a learned potential, on a structure that the potential relaxed and DFT didn't gives V<sub>2</sub>CAs<sub>2</sub> (P-3m1, no. 164) a MLIP-relaxed volume (no DFT relaxation) of 14.37 Å³/atom, an E<sub>f</sub> (MLIP energy and geometry, not DFT-relaxed) of -0.388 eV atom⁻¹ and an energy relative to competing phases from a machine-learning potential, on a geometry optimized with the potential but not with DFT of 110 meV atom⁻¹.

a learned potential, on a structure that the potential relaxed and DFT didn't predicts that LuTe<sub>3</sub> (P3m1, no. 156) has a MLIP-relaxed volume (no DFT relaxation) of 32.25 Å³/atom, an E<sub>f</sub> (MLIP energy and geometry, not DFT-relaxed) of -0.746 eV atom⁻¹ and an energy relative to competing phases from a machine-learning potential, on a geometry optimized with the potential but not with DFT of 243 meV atom⁻¹.

a learned potential, on a structure that the potential relaxed and DFT didn't gives Na<sub>14</sub>Cd<sub>3</sub>Sb<sub>4</sub>O<sub>20</sub> (P1, no. 1) a MLIP-relaxed volume (no DFT relaxation) of 12.07 Å³/atom, an E<sub>f</sub> (MLIP energy and geometry, not DFT-relaxed) of -1.786 eV atom⁻¹ and an energy relative to competing phases from a machine-learning potential, on a geometry optimized with the potential but not with DFT of 15 meV atom⁻¹.

a learned potential, on a structure that the potential relaxed and DFT didn't gives V4Mo4Os4Si23 (C2) a MLIP-relaxed volume (no DFT relaxation) of 13.01 Å³/atom, an E<sub>f</sub> (MLIP energy and geometry, not DFT-relaxed) of -0.352 eV atom⁻¹ and an energy relative to competing phases from a machine-learning potential, on a geometry optimized with the potential but not with DFT of 88 meV atom⁻¹.

a learned potential, on a structure that the potential relaxed and DFT didn't gives YZrGe2 (Amm2) a MLIP-relaxed volume (no DFT relaxation) of 20.25 Å³/atom, an E<sub>f</sub> (MLIP energy and geometry, not DFT-relaxed) of -0.872 eV atom⁻¹ and an energy relative to competing phases from a machine-learning potential, on a geometry optimized with the potential but not with DFT of 45 meV atom⁻¹.

a learned potential, on a structure that the potential relaxed and DFT didn't predicts that Hf<sub>4</sub>GeN<sub>4</sub>Te (P-3m1, no. 164) has a MLIP-relaxed volume (no DFT relaxation) of 15.87 Å³/atom, an E<sub>f</sub> (MLIP energy and geometry, not DFT-relaxed) of -1.410 eV atom⁻¹ and an energy relative to competing phases from a machine-learning potential, on a geometry optimized with the potential but not with DFT of 145 meV atom⁻¹.

a learned potential, on a structure that the potential relaxed and DFT didn't predicts that Cs<sub>2</sub>Ta<sub>16</sub>Te<sub>5</sub>Se<sub>3</sub>Cl<sub>2</sub> (Cm, no. 8) has a MLIP-relaxed volume (no DFT relaxation) of 23.00 Å³/atom, an E<sub>f</sub> (MLIP energy and geometry, not DFT-relaxed) of -0.617 eV atom⁻¹ and an energy relative to competing phases from a machine-learning potential, on a geometry optimized with the potential but not with DFT of 38 meV atom⁻¹.

a learned potential, on a structure that the potential relaxed and DFT didn't gives La<sub>2</sub>HfSi<sub>3</sub>O<sub>10</sub>F<sub>2</sub> (Cc, no. 9) a MLIP-relaxed volume (no DFT relaxation) of 12.57 Å³/atom, an E<sub>f</sub> (MLIP energy and geometry, not DFT-relaxed) of -3.588 eV atom⁻¹ and an energy relative to competing phases from a machine-learning potential, on a geometry optimized with the potential but not with DFT of 110 meV atom⁻¹.

a learned potential, on a structure that the potential relaxed and DFT didn't predicts that La<sub>4</sub>Ni<sub>2</sub>GaSi<sub>3</sub>BrF (R3m, no. 160) has a MLIP-relaxed volume (no DFT relaxation) of 22.00 Å³/atom, an E<sub>f</sub> (MLIP energy and geometry, not DFT-relaxed) of -1.309 eV atom⁻¹ and an energy relative to competing phases from a machine-learning potential, on a geometry optimized with the potential but not with DFT of 58 meV atom⁻¹.

a learned potential, on a structure that the potential relaxed and DFT didn't predicts that Hf3Mo2N4 (I4mm) has a MLIP-relaxed volume (no DFT relaxation) of 11.82 Å³/atom, an E<sub>f</sub> (MLIP energy and geometry, not DFT-relaxed) of -1.286 eV atom⁻¹ and an energy relative to competing phases from a machine-learning potential, on a geometry optimized with the potential but not with DFT of 106 meV atom⁻¹.

a learned potential, on a structure that the potential relaxed and DFT didn't gives InSbTe (Pnma, no. 62) a MLIP-relaxed volume (no DFT relaxation) of 32.19 Å³/atom, an E<sub>f</sub> (MLIP energy and geometry, not DFT-relaxed) of -0.286 eV atom⁻¹ and an energy relative to competing phases from a machine-learning potential, on a geometry optimized with the potential but not with DFT of -9 meV atom⁻¹.

a learned potential, on a structure that the potential relaxed and DFT didn't predicts that CuScZr<sub>2</sub>N<sub>4</sub> (P-3m1, no. 164) has a MLIP-relaxed volume (no DFT relaxation) of 12.65 Å³/atom, an E<sub>f</sub> (MLIP energy and geometry, not DFT-relaxed) of -1.481 eV atom⁻¹ and an energy relative to competing phases from a machine-learning potential, on a geometry optimized with the potential but not with DFT of 45 meV atom⁻¹.

a learned potential, on a structure that the potential relaxed and DFT didn't predicts that KLiTa2W2Te3 (Cmcm) has a MLIP-relaxed volume (no DFT relaxation) of 22.94 Å³/atom, an E<sub>f</sub> (MLIP energy and geometry, not DFT-relaxed) of -0.433 eV atom⁻¹ and an energy relative to competing phases from a machine-learning potential, on a geometry optimized with the potential but not with DFT of 183 meV atom⁻¹.

a learned potential, on a structure that the potential relaxed and DFT didn't predicts that Cd<sub>2</sub>As<sub>2</sub>O<sub>7</sub> (Fd-3m, no. 227) has a MLIP-relaxed volume (no DFT relaxation) of 10.38 Å³/atom, an E<sub>f</sub> (MLIP energy and geometry, not DFT-relaxed) of -1.432 eV atom⁻¹ and an energy relative to competing phases from a machine-learning potential, on a geometry optimized with the potential but not with DFT of 113 meV atom⁻¹. Measurements on Cd2As2O7 (C2/m) find a volume of 13.55 Å³/atom (293 K, diffraction).

a learned potential, on a structure that the potential relaxed and DFT didn't predicts that BaGe (P3<sub>1</sub>21, no. 152) has a MLIP-relaxed volume (no DFT relaxation) of 32.81 Å³/atom, an E<sub>f</sub> (MLIP energy and geometry, not DFT-relaxed) of -0.541 eV atom⁻¹ and an energy relative to competing phases from a machine-learning potential, on a geometry optimized with the potential but not with DFT of 140 meV atom⁻¹. Experimentally, BaGe (Cmcm) has a volume of 32.45 Å³/atom (diffraction).

a learned potential, on a structure that the potential relaxed and DFT didn't gives Sc<sub>2</sub>ZrGe<sub>5</sub>Se (Pmmn, no. 59) a MLIP-relaxed volume (no DFT relaxation) of 18.31 Å³/atom, an E<sub>f</sub> (MLIP energy and geometry, not DFT-relaxed) of -0.772 eV atom⁻¹ and an energy relative to competing phases from a machine-learning potential, on a geometry optimized with the potential but not with DFT of 63 meV atom⁻¹.

a learned potential, on a structure that the potential relaxed and DFT didn't predicts that Cd<sub>5</sub>Mn<sub>2</sub>O<sub>8</sub> (Immm, no. 71) has a MLIP-relaxed volume (no DFT relaxation) of 12.69 Å³/atom, an E<sub>f</sub> (MLIP energy and geometry, not DFT-relaxed) of -1.506 eV atom⁻¹ and an energy relative to competing phases from a machine-learning potential, on a geometry optimized with the potential but not with DFT of 63 meV atom⁻¹.

a learned potential, on a structure that the potential relaxed and DFT didn't gives Mg<sub>2</sub>WN<sub>3</sub> (C2/m, no. 12) a MLIP-relaxed volume (no DFT relaxation) of 10.00 Å³/atom, an E<sub>f</sub> (MLIP energy and geometry, not DFT-relaxed) of -0.811 eV atom⁻¹ and an energy relative to competing phases from a machine-learning potential, on a geometry optimized with the potential but not with DFT of 135 meV atom⁻¹.

a learned potential, on a structure that the potential relaxed and DFT didn't predicts that Mg<sub>5</sub>Al<sub>2</sub>O<sub>8</sub> (P-3m1, no. 164) has a MLIP-relaxed volume (no DFT relaxation) of 9.68 Å³/atom, an E<sub>f</sub> (MLIP energy and geometry, not DFT-relaxed) of -3.178 eV atom⁻¹ and an energy relative to competing phases from a machine-learning potential, on a geometry optimized with the potential but not with DFT of 88 meV atom⁻¹.

a learned potential, on a structure that the potential relaxed and DFT didn't predicts that Li<sub>2</sub>Pt<sub>2</sub>Hf<sub>2</sub>O<sub>9</sub> (P-3c1, no. 165) has a MLIP-relaxed volume (no DFT relaxation) of 11.02 Å³/atom, an E<sub>f</sub> (MLIP energy and geometry, not DFT-relaxed) of -2.151 eV atom⁻¹ and an energy relative to competing phases from a machine-learning potential, on a geometry optimized with the potential but not with DFT of 149 meV atom⁻¹.

a learned potential, on a structure that the potential relaxed and DFT didn't gives Y<sub>6</sub>Mg<sub>15</sub>Si<sub>8</sub> (Fm-3m, no. 225) a MLIP-relaxed volume (no DFT relaxation) of 21.60 Å³/atom, an E<sub>f</sub> (MLIP energy and geometry, not DFT-relaxed) of -0.272 eV atom⁻¹ and an energy relative to competing phases from a machine-learning potential, on a geometry optimized with the potential but not with DFT of 173 meV atom⁻¹.

a learned potential, on a structure that the potential relaxed and DFT didn't predicts that Sc<sub>3</sub>Ni<sub>6</sub>Al<sub>2</sub> (Im-3m, no. 229) has a MLIP-relaxed volume (no DFT relaxation) of 14.30 Å³/atom, an E<sub>f</sub> (MLIP energy and geometry, not DFT-relaxed) of -0.598 eV atom⁻¹ and an energy relative to competing phases from a machine-learning potential, on a geometry optimized with the potential but not with DFT of 4 meV atom⁻¹.

a learned potential, on a structure that the potential relaxed and DFT didn't gives MgZr<sub>12</sub>HgC<sub>6</sub>Te<sub>4</sub> (P-6, no. 174) a MLIP-relaxed volume (no DFT relaxation) of 17.78 Å³/atom, an E<sub>f</sub> (MLIP energy and geometry, not DFT-relaxed) of -0.933 eV atom⁻¹ and an energy relative to competing phases from a machine-learning potential, on a geometry optimized with the potential but not with DFT of 30 meV atom⁻¹.

a learned potential, on a structure that the potential relaxed and DFT didn't gives ZnIF (Pbcm, no. 57) a MLIP-relaxed volume (no DFT relaxation) of 25.99 Å³/atom, an E<sub>f</sub> (MLIP energy and geometry, not DFT-relaxed) of -1.544 eV atom⁻¹ and an energy relative to competing phases from a machine-learning potential, on a geometry optimized with the potential but not with DFT of 157 meV atom⁻¹.

a learned potential, on a structure that the potential relaxed and DFT didn't gives Ti2CuBi3 (P-4m2) a MLIP-relaxed volume (no DFT relaxation) of 21.39 Å³/atom, an E<sub>f</sub> (MLIP energy and geometry, not DFT-relaxed) of -0.072 eV atom⁻¹ and an energy relative to competing phases from a machine-learning potential, on a geometry optimized with the potential but not with DFT of 102 meV atom⁻¹.

a learned potential, on a structure that the potential relaxed and DFT didn't gives Ga<sub>2</sub>Ti<sub>4</sub>O<sub>3</sub> (P-3m1, no. 164) a MLIP-relaxed volume (no DFT relaxation) of 13.40 Å³/atom, an E<sub>f</sub> (MLIP energy and geometry, not DFT-relaxed) of -1.699 eV atom⁻¹ and an energy relative to competing phases from a machine-learning potential, on a geometry optimized with the potential but not with DFT of 297 meV atom⁻¹.

a learned potential, on a structure that the potential relaxed and DFT didn't gives Na<sub>3</sub>B<sub>4</sub>C<sub>2</sub>N<sub>2</sub> (Cm, no. 8) a MLIP-relaxed volume (no DFT relaxation) of 15.96 Å³/atom, an E<sub>f</sub> (MLIP energy and geometry, not DFT-relaxed) of -0.438 eV atom⁻¹ and an energy relative to competing phases from a machine-learning potential, on a geometry optimized with the potential but not with DFT of 149 meV atom⁻¹.

a learned potential, on a structure that the potential relaxed and DFT didn't predicts that SrPd<sub>7</sub> (P6<sub>3</sub>/mmc, no. 194) has a MLIP-relaxed volume (no DFT relaxation) of 16.02 Å³/atom, an E<sub>f</sub> (MLIP energy and geometry, not DFT-relaxed) of -0.167 eV atom⁻¹ and an energy relative to competing phases from a machine-learning potential, on a geometry optimized with the potential but not with DFT of 102 meV atom⁻¹.

a learned potential, on a structure that the potential relaxed and DFT didn't predicts that OsC<sub>3</sub>O<sub>3</sub>F<sub>2</sub> (P3<sub>1</sub>, no. 144) has a MLIP-relaxed volume (no DFT relaxation) of 18.58 Å³/atom, an E<sub>f</sub> (MLIP energy and geometry, not DFT-relaxed) of -1.171 eV atom⁻¹ and an energy relative to competing phases from a machine-learning potential, on a geometry optimized with the potential but not with DFT of 123 meV atom⁻¹.

a learned potential, on a structure that the potential relaxed and DFT didn't gives CsCa<sub>6</sub>GdF<sub>16</sub> (Cm, no. 8) a MLIP-relaxed volume (no DFT relaxation) of 13.46 Å³/atom, an E<sub>f</sub> (MLIP energy and geometry, not DFT-relaxed) of -4.101 eV atom⁻¹ and an energy relative to competing phases from a machine-learning potential, on a geometry optimized with the potential but not with DFT of 82 meV atom⁻¹.

a learned potential, on a structure that the potential relaxed and DFT didn't predicts that WMoN<sub>3</sub> (P6<sub>3</sub>mc, no. 186) has a MLIP-relaxed volume (no DFT relaxation) of 10.82 Å³/atom, an E<sub>f</sub> (MLIP energy and geometry, not DFT-relaxed) of 0.014 eV atom⁻¹ and an energy relative to competing phases from a machine-learning potential, on a geometry optimized with the potential but not with DFT of 404 meV atom⁻¹.

a learned potential, on a structure that the potential relaxed and DFT didn't predicts that LaTa10C9 (P4mm) has a MLIP-relaxed volume (no DFT relaxation) of 13.87 Å³/atom, an E<sub>f</sub> (MLIP energy and geometry, not DFT-relaxed) of -0.535 eV atom⁻¹ and an energy relative to competing phases from a machine-learning potential, on a geometry optimized with the potential but not with DFT of 174 meV atom⁻¹.